Computed values

At the optB88-vdW level, trigonal MoReS2Se2 (space group #156) (at 3 GPa) shows a volume of 18 Å³ per atom.
At the LAK level, hexagonal ordered Ge0.5Si0.5O2 (space group #187) (remark: doubtful) shows an orientationally averaged effective hole mass (harmonic average) of 1.888 m_e.
At the r2SCAN+rVV10 level, 1T-PtTe2 (at 4.5 GPa) (remark: doubtful) shows an average v_F of 5.990 10⁵ m/s.
As measured, MgZn2O3 (alloy, P63mc) has a band gap of 3.99 eV (film, optical transmission). At the PBE0@PBE level, MgZn2O3 (space group Imm2) shows a calculated band gap E_g of 4.0 eV.
When Cu (Fm-3m) is measured, the C44 is 75 GPa (cubic, single crystal, 298 K), the Poisson's ratio is 0.34 (fcc, 298 K), the longitudinal speed of sound is 4800 m/s (ultrasound), the transverse speed of sound is 2325 m/s (298 K, annealed) and the Debye temperature is 310 K (fcc, X-ray diffraction). At the RPBE level, Cu shows a single-crystal elastic constant C44 of 72.96 GPa, a ν_VRH of 0.333, a longitudinal sound speed in the polycrystalline material of 4.698 km s⁻¹, a speed of sound (shear waves, polycrystal) of 2.353 km s⁻¹ and a Debye temperature derived from elastic moduli of 339.9 K.
Experiment gives Na2La2Ti3O10 (I4/mmm) a volume of 12.36 Å³/atom (diffraction). At the PBEsol level, Ruddlesden–Popper Na2La2Ti3O10 shows a volume of 12 Å³ per atom.
According to WC, ZrTi3V2N6 (space group Pmm2) (remark: doubtful: it includes the strain energy of another functional's geometry) has an E_f of -1.6 eV per atom.
According to PBE0@PBE, trigonal cadmium zinc telluride Cd5ZnTe6 (space group #156) has a calculated band gap E_g of 2.3 eV.
According to PBEsol, rhombohedral B5N3As2 (space group #160) has an E_f of -0.1 eV per atom.
According to MACE-MPA-0 (machine-learned potential), CuAu-ordered In0.5Ga0.5Sb (space group #115) has a volume of 33 Å³ per atom.
At the r²SCAN level, Sn2Pb3CGe4 (space group R3m) shows an electronic density of states near the Fermi level (within about 0.2 eV) of 0.159 states/eV per atom.
According to PBE, hexagonal Hf6GaSn intermetallic (space group #187) has a volumetric mass density of 12.44 g cm⁻³, an average nearest-neighbor distance of 3.080 Å, a cell parameter a of 6.197 Å, a lattice constant c of 5.057 Å and a Hf-site bond length averaged over the 12 nearest neighbours of 3.099 Å.
At the HSEsol level, trigonal sodium lithium iron fluoride Na2LiFeF6 (space group #164) shows a net magnetic moment μ of 0.5 μ_B/atom.
According to HSE06@PBE, orthorhombic potassium sulfide K2S3 (space group #62) has a calculated E_g^dir of 2.325 eV.
In experiments on unstrained Nb2O5 (C2/c), the volume is 11.91 Å³/atom (diffraction). According to PBE, orthorhombic niobium oxide Nb2O5 (space group #55) (-1.5% biaxial strain in the (001) plane) has a volume of 17 Å³ per atom.
According to PET-MAD-S 1.6+D3(BJ) (machine-learned potential), ScSbSe2Te (space group R3m) has a lowest q = 0 optical phonon frequency ν_opt (minus sign if imaginary) of 41.22 cm⁻¹.
At the PET-OMat-S (machine-learned potential) level, tetragonal FePtNi intermetallic (space group #107) shows a single-crystal elastic constant C11 of 159.1 GPa, a single-crystal elastic constant C12 of 235.9 GPa, a single-crystal elastic constant C13 of 173.4 GPa, a single-crystal elastic constant C33 of 236.0 GPa and a single-crystal elastic constant C44 of 102.7 GPa.
According to vdW-DF-C09, orthorhombic YAlPb intermetallic (space group #63) (remark: doubtful: it includes the strain energy of another functional's geometry) has an E_f of -0.4 eV per atom.
At the LDA level, cubic strontium magnesium platinum oxide SrMgPt6O8 (space group #200) (on the lattice of CaMgPt6O8) (remark: doubtful) shows an electronic density of states near the Fermi level (within about 0.4 eV) of 0.222 states/eV per atom.
At the SevenNet-0 (machine-learned potential) level, LaIn2SiGe (space group I4mm) (remark: without LO-TO splitting) shows an ω_max(Γ) of 292 cm⁻¹.
At the GFN1-xTB (tight binding) level, trigonal GeSi2 (space group #164) (+2% biaxial strain in the (0001) plane, other dimensions held) (remark: without LO-TO splitting) shows an ω_max(Γ) of 400 cm⁻¹.
According to PBE, Sc2Pt3Si2 (space group Pbam) (+2.25% biaxial strain in the (010) plane) has a maximum distance from Pt to its first-shell neighbors of 2.564 Å and an out-of-plane strain ε_⊥ for the (010) orientation of -1.493 %.
When BaS (Fm-3m) is measured, the smallest direct gap is 3.94 eV (NaCl type, single crystal, 2 K, direct gap at X point). According to GW (G₀W₀@PBE), rock-salt BaS (space group #225) has a calculated E_g^dir of 3.740 eV.
According to PET-OMat-S (machine-learned potential), tetragonal HfSiSe (space group #129) (+2% biaxial strain in the (001) plane) has a strain energy E_s of 6.298 meV atom⁻¹ and a mean in-plane stress (negative in compression) of 3.141 GPa.